Cu2Zn3O4 in Pc; r2SCAN meta-GGA; volume: 11.9 Å³/atom
CoZn2Si in P2_1, monoclinic; r2SCAN meta-GGA; volume: 12.3 Å³/atom
ZrTaV2Se6 in P-1, triclinic; r2SCAN+rVV10; volume: 20.8 Å³/atom
FeIr in P-6m2; r2SCAN meta-GGA; volume: 13.2 Å³/atom
dititanium oxide in Pnnm, orthorhombic; r2SCAN meta-GGA; volume: 12.1 Å³/atom
Sc3Fe2 in P4_132, cubic; r2SCAN meta-GGA; volume: 18.5 Å³/atom
La4NiSb5 in P4/nmm, no spin; r2SCAN+rVV10; volume: 30.7 Å³/atom
Cu2V6O15 in P-1, triclinic; r2SCAN meta-GGA; volume: 11.5 Å³/atom
Sr7Al2Cr2Ti4Si2O17 in I4/mmm, tetragonal; r2SCAN meta-GGA; volume: 13.2 Å³/atom
BaScCo3 in R3m, rhombohedral; r2SCAN meta-GGA; volume: 24.9 Å³/atom
Y3NiO6 in Cmc21; r2SCAN+U; volume: 13.2 Å³/atom
ThFe2SnC in Cmcm, orthorhombic; r2SCAN meta-GGA; volume: 17.2 Å³/atom
MgNpTiO6 in P-1, triclinic; r2SCAN meta-GGA; volume: 11.7 Å³/atom
(KrF2)2·HF in Cm; r2SCAN+rVV10; volume: 15.5 Å³/atom
RbMn2AsTe in I4mm, tetragonal; r2SCAN+rVV10; volume: 27.1 Å³/atom
TaMn in P4/nmm, tetragonal; r2SCAN meta-GGA; volume: 15.8 Å³/atom
CoPt3 in P63/mmc; r2SCAN meta-GGA; volume: 14.5 Å³/atom; vs experiment: CoPt3 (Pm-3m): volume = 14.06 Å³/atom (diffraction)
LaYTiO5 in P2_1/c, monoclinic; r2SCAN meta-GGA; volume: 14.4 Å³/atom
Y3B2 in P-6m2; r2SCAN meta-GGA; volume: 20.1 Å³/atom
Sr2InAlO5 in P2_1/c, monoclinic; r2SCAN meta-GGA; volume: 14.1 Å³/atom
CrTa19Nb4S16 in Pm, monoclinic; r2SCAN+rVV10; volume: 18.0 Å³/atom
Sb(TeO3)Cl in R32; r2SCAN meta-GGA; volume: 21.0 Å³/atom
Nb5N4 in I4/m, tetragonal; r2SCAN meta-GGA; volume: 11.6 Å³/atom
KBa4Bi3O in I4/mcm; r2SCAN+rVV10; volume: 37.5 Å³/atom; vs experiment: volume = 37.22 Å³/atom (293 K, diffraction)
CuGaAl2O5 in P21/m; r2SCAN meta-GGA; volume: 10.0 Å³/atom
ScSnSbS5 in P2_1/m, monoclinic; r2SCAN+rVV10; volume: 23.4 Å³/atom
Zn3O2Se in P2_1/c, monoclinic; r2SCAN+rVV10; volume: 14.9 Å³/atom
Nb8C in C2/m; r2SCAN meta-GGA; volume: 16.9 Å³/atom
Bi2InTe3 in P-3m1; r2SCAN+rVV10; volume: 35.2 Å³/atom
ScPdAs in Pnma, orthorhombic; r2SCAN meta-GGA; volume: 17.1 Å³/atom
SrZnSnSe4 in Fdd2, orthorhombic; r2SCAN meta-GGA; volume: 28.4 Å³/atom
Mg2MnH7 in P4_2nm, tetragonal; r2SCAN meta-GGA; volume: 7.3 Å³/atom